First-principles data

With DFT-LDA, we obtain for the (110) tetragonal ZrSc₃ surface (P4/mmm) (11.3 Å film) a density of states within about 0.2 eV of the Fermi level of 1.947 states/eV per atom. Calculations on orthorhombic CdCu₂SiS₂Se₂ (Fmm2) with DFT (PBEsol) yield a bulk modulus of 77 GPa. With hybrid DFT (HSE06), we obtain for the (110) surface of TaNi4Al5 (P4/mmm) (6.0 Å film) (remark: doubtful) a density of states within about 0.2 eV of the Fermi level of 0.413 states/eV per atom. With DFT (r2SCAN), we obtain for a Zn-on-Cu substitution (ZnCu) in tetragonal CuAuSrSi₂ (I4̄m2) (1 in 5) a lattice constant a of 4.279 Å, a lattice constant c of 10.21 Å, a mean distance from the doped site to its 4 nearest neighbours of 2.588 Å and a change in volume per atom of 0.736 %. Calculations on rhombohedral SnSr₄O₆ (R3̄c) with MS2 (remark: doubtful) yield a hole mass (harmonic mean over directions) of 6.837 m_e. Calculations on cubic CrRb₃H₆ (Fm3̄m) with DFT (r2SCAN) yield a calculated widest gap near the Fermi level of 3.111 eV and a calculated gap between filled and empty levels of 3.111 eV. With PET-OMAD-S (machine-learned potential), we obtain for a C-on-Ge substitution (CGe) (site 4 of 4) in monoclinic SnGe₂Te₃ (Cm) (1 in 12) a substitution energy of 4.27 eV. Calculations on the (100) surface of Y2IrNiAl (Imm2) (4.1 Å film) with hybrid DFT (HSE06) yield a work function of 3.20 eV. Calculations on RbCO2 (Pbam) with DFT (PBEsol) yield a volume of 15.9 Å³/atom. Experiment gives it a volume of 16.09 Å³/atom (diffraction). With hybrid DFT (HSE06), we obtain for a Ga-on-Al substitution (GaAl) (next to 6 Al and 8 Ru) in orthorhombic Al₄CuRu₃ (Pmmm) (1 in 16) a substitution energy of 0.84 eV. With DFT (PBEsol), we obtain for the (10-11) surface of Ce2N2Se (P-3m1) (15.1 Å film) a calculated band gap of 0.90 eV. Calculations on a Li-on-Na substitution (LiNa) (site 2 of 3) in monoclinic PdNa₂O₃ (C2/m) (1 in 12) with hybrid DFT (HSE06) yield a calculated widest gap near the Fermi level of 2.816 eV and a calculated gap between filled and empty levels of 2.816 eV. With DFT (r2SCAN), we obtain for an Al-on-Mg substitution (AlMg) (site 2 of 3) in orthorhombic Sn₃GaMg₄Ba₂ (C222) (1 in 12) a substitution energy of 0.27 eV. Calculations on Hf substituting for Ti in ZrTiMoIr (F-43m) (1 in 8) with PET-OMat-S (machine-learned potential) yield a substitution energy of 0.01 eV. With hybrid DFT (HSE06), we obtain for orthorhombic Hf₃P (Cmcm) (remark: doubtful: it includes the strain energy of another functional's geometry) an energy of formation of -0.86 eV/atom. With r2SCAN-L, we obtain for neutral La on the Al site (LaAl) (next to 12 Al, 1 La and 1 Rh) in triclinic Al₁₁RhLa (P1̄) (26-atom cell, from the pure elements) (remark: doubtful: it includes the strain energy of another functional's geometry) a defect formation energy of 0.42 eV. With vdW-DF3-opt1, we obtain for Bi substituting for Zr (8-fold site) in Mn5Si3-type Zr5Si3 (P63/mcm) (10% Bi) a density of states within about 0.4 eV of the Fermi level of 0.674 states/eV per atom. Calculations on the (001) cubic Al surface (P4₁32) (10.4 Å film) with EAM (force field) yield a surface energy of 0.95 J/m2. In experiments on Al (Fm-3m), the mean surface energy is 1.08 J/m² (solid at melting point). Calculations on a F-on-P substitution (FP) in chalcopyrite SnCdP₂ (1 in 16) with hybrid DFT (HSE06) yield a substitution energy of -1.70 eV. Calculations on a P-on-Se substitution (PSe) (site 4 of 4) in a sheet of TaZr₃Se₈ (4.17% P) with r2SCAN+SOC yield a work function of 5.12 eV. With DFT (PBEsol), we obtain for a neutral vacancy on the Pt sublattice (VPt) in orthorhombic Al₂PtRh (Cmmm) (32-atom cell, from the pure elements) a defect formation energy of 1.76 eV. Calculations on the (100) orthorhombic AlGaAs₂ surface (Imm2) (9.3 Å film) with r2SCAN+D3(BJ) yield an ionization energy of 4.87 eV. With DFT (r2SCAN), we obtain for a Zr-on-Ti substitution (ZrTi) (6-fold site) in TiO₂(B) (1 in 12) a substitution energy of -0.80 eV. With hybrid DFT (HSE06), we obtain for the (110) surface of Ta2Ru3IrAl2 (P4mm) (10.8 Å film) a density of states within about 0.2 eV of the Fermi level of 0.254 states/eV per atom. With SOGGA, we obtain for cubic Ni₂As (Fm3̄m) a bulk modulus of 178 GPa. With DFT-LDA, we obtain for triclinic InNaAs (P1̄) (remark: doubtful: the gap is so narrow that the bands may be crossed or inverted) a calculated band gap of 0.04 eV. With PBEsol+D3, we obtain for the (112̄0) rhombohedral ZnHgCd₃S₅ surface (R3m) (4.1 Å film) an electron affinity of 3.54 eV. With HSEsol, we obtain for the (110) surface of MnAuAg (I4mm) (4.7 Å film) a net moment of 1.58 μB/atom. Calculations on the (101) tetragonal SnInCu surface (P4₂/mmc) (14.6 Å film) with vdW-DF-cx yield a work function of 4.06 eV. Calculations on MgGeF4 (P1) with r2SCAN+rVV10 (remark: doubtful: it includes the strain energy of another functional's geometry) yield an energy of formation of -3.01 eV/atom. Calculations on trigonal Co₂PbF₆ (P3̄1m) with DFT (PBEsol) yield a lattice constant a of 5.208 Å and a lattice constant c of 5.429 Å. Calculations on Zr8N7 (C2/m) with DFT (r2SCAN) yield a lattice constant a of 11.24 Å, a lattice constant b of 6.499 Å and a lattice constant c of 5.618 Å.